{"compound": "Cr5TlSe8", "space_group": "C2/m", "lab value": "volume = 20.76 Å³/atom (diffraction)", "method": "PBEsol", "cell volume per atom [Å3/atom]": 19.6}
{"compound": "211 MAX phase AlV2C", "lab value": "formation enthalpy = -0.4879 eV/atom (298 K, from measured equilibrium temperature)", "method": "rev-vdW-DF2", "formation energy [eV/atom]": -0.56}
{"compound": "AlB2-type MnB2", "lab value": "formation enthalpy = -94.14 kJ/mol (298 K)", "method": "PBE+D3", "formation energy [eV/atom]": -0.36}
{"compound": "γ-CuBr", "space_group": "F-43m", "lab value": "highest zone-centre phonon = 138 cm⁻¹ (single crystal, 80 K, Raman)", "method": "OFR2", "remark": "without LO-TO splitting", "highest-frequency Γ mode without LO–TO splitting [cm^-1]": 146}
{"compound": "IrHo", "space_group": "Pm-3m", "lab value": "volume = 19.36 Å³/atom (diffraction)", "method": "PET-OMat (a learned potential that was trained on PBE), at its own relaxed structure and not DFT's", "cell volume per atom [Å3/atom]": 19.8}
{"compound": "MnPt", "space_group": "P4/mmm", "lab value": "volume = 14.66 Å³/atom (diffraction)", "method": "B3LYP", "cell volume per atom [Å3/atom]": 15.7}
{"compound": "Pb3Zr5", "space_group": "P6_3/mcm", "lab value": "a = 8.529, c = 5.852 Å (diffraction)", "method": "MS2", "unit-cell edge length a [Å]": 8.571, "lattice parameter c [Å]": 5.827}
{"compound": "Ca4GdO(BO3)3", "space_group": "Cm", "method": "rev-vdW-DF2", "isotropic shear modulus [GPa]": 41.8, "E_iso [GPa]": 111, "ν (polycrystalline)": 0.321, "elastic constant C11 [GPa]": 166, "elastic constant C12 [GPa]": 66.0, "elastic constant C13 [GPa]": 81.8}